Computed values

## TaSiC2 in P3m1
r²SCAN results
remark: doubtful: it includes the strain energy of another functional's geometry
energy of formation: 0.01 eV per atom

## TiSiC2 in R3m
PET-OMat-S (machine-learned potential) results
energy of formation: -0.07 eV per atom

## InSc3O6 in Cm
PBEsol results
remark: doubtful: it includes the strain energy of another functional's geometry
energy of formation: -3.05 eV per atom

## NaAuBr2 in R-3m
LAK results
remark: doubtful: it includes the strain energy of another functional's geometry
energy of formation: -0.98 eV per atom

## GeTe in P63/mmc
r²SCAN results
energy of formation: 0.07 eV per atom
lab value: GeTe (R3m): formation enthalpy -33.4 kJ/mol (298 K)

## cubic BiFeO3
r²SCAN results
remark: doubtful: it includes the strain energy of another functional's geometry
energy of formation: -1.24 eV per atom

## PtSi in P213
SCAN results
remark: doubtful: it includes the strain energy of another functional's geometry
energy of formation: -0.58 eV per atom
lab value: PtSi (Pnma): formation enthalpy -120 kJ/mol (298.15 K)

## Ti3W2Si3 in P63/mcm
optB88-vdW results
remark: doubtful: it includes the strain energy of another functional's geometry
energy of formation: -0.49 eV per atom

## LiCaZn2 in F-43m
r²SCAN results
remark: doubtful: it includes the strain energy of another functional's geometry
energy of formation: -0.14 eV per atom

## Pd3Ag3Sn2 in Pmm2
LDA results
remark: doubtful: it includes the strain energy of another functional's geometry
energy of formation: -0.21 eV per atom

## ordered ZnSe0.75Te0.25 in P3m1
SevenNet-l3i5 (machine-learned potential) results
energy of formation: -0.63 eV per atom

## Cd3SeTe2 in Immm
PET-OMat-S (machine-learned potential) results
energy of formation: -0.34 eV per atom

## BaLaBiI8 in C2
LDA results
remark: doubtful: it includes the strain energy of another functional's geometry
energy of formation: -1.50 eV per atom

## MgZnIn4O8 in F-43m
r²SCAN results
energy of formation: -1.98 eV per atom

## NaCl-type TiS
PBE results
energy of formation: -1.20 eV per atom
lab value: TiS (NiAs type, P63/mmc): formation enthalpy -271.96 kJ/mol (298 K)

## Ta4Ge3C in Pm
PBE results
energy of formation: 0.17 eV per atom